{"formula": "monoclinic SnRhTe", "sg": "P21/c, no. 14", "case": "+1.5% equibiaxial strain in (010)", "xc": "MACE-MPA-0 (machine-learned potential)", "volume per atom [Å³ per atom]": 23.4}
{"formula": "hexagonal ordered Cd0.5Zn0.5S0.5Se0.5", "sg": "P63mc, no. 186", "case": "+1% equibiaxial strain in (10-10)", "xc": "r2SCAN", "calculated lowest direct bandgap [eV]": 1.555, "expt.": "Cd0.5Zn0.5S0.5Se0.5 (wurtzite, P63mc): band gap = 2.45 eV (film, 300 K, optical transmission)"}
{"formula": "monoclinic Nb2V2O7", "sg": "C2/m, no. 12", "xc": "r2SCAN", "volume per atom [Å³ per atom]": 13.7}
{"formula": "monoclinic ordered In0.375Ga0.5Al0.125Sb", "sg": "Pm, no. 6", "xc": "PET-OMAD-S (machine-learned potential)", "volume per atom [Å³ per atom]": 30.8}
{"formula": "trigonal Ti6O", "sg": "P-31c, no. 163", "case": "+2% equibiaxial strain in (0001)", "xc": "SevenNet-0 (machine-learned potential)", "volume per atom [Å³ per atom]": 15.6, "expt.": "unstrained Ti6O (P-31c): volume = 15.49 Å³/atom (diffraction)"}
{"formula": "PdNi2In", "sg": "P4/mmm", "case": "-1% biaxial strain in the (001) plane", "xc": "CHGNet 0.3.0 (machine-learned potential)", "volume per atom [Å³ per atom]": 14.4}
{"formula": "cubic SnBa3O5", "sg": "P-43m, no. 215", "case": "using the Ba3GeO5 cell parameters", "xc": "GW (G₀W₀@HSE06)", "calculated lowest direct bandgap [eV]": 3.273}
{"formula": "tetragonal Ag5FCl4", "sg": "I4/mmm, no. 139", "case": "-1.2% equibiaxial strain in (001)", "xc": "r2SCAN", "volume per atom [Å³ per atom]": 21.1}
{"formula": "rhombohedral Cu2PdCo5", "sg": "R3m, no. 160", "xc": "r2SCAN", "volume per atom [Å³ per atom]": 11.6}
{"formula": "monoclinic Mo2Gd2O7", "sg": "C2/m, no. 12", "xc": "PBEsol", "density [g/cm³]": 6.011, "mean nearest-neighbor separation [Å]": 1.955, "a-axis length [Å]": 6.584, "b lattice parameter [Å]": 9.754, "cell length c [Å]": 5.376, "angle β between the conventional lattice vectors a and c [degrees]": 98.27}
{"formula": "Sn4Si3", "sg": "R3m", "case": "+2% biaxial strain in the (0001) plane, other dimensions held", "xc": "r2SCAN", "density of states within about 0.4 eV of the Fermi energy [states/eV per atom]": 0.075, "total energy per atom referenced to zero strain [meV per atom]": 9.182, "average in-plane normal stress (+ tensile, − compressive) [GPa]": 2.506}
{"formula": "tetragonal WNb5Si4", "sg": "P4/mmm, no. 123", "xc": "PBEsol", "heat of formation [eV/atom]": -0.30}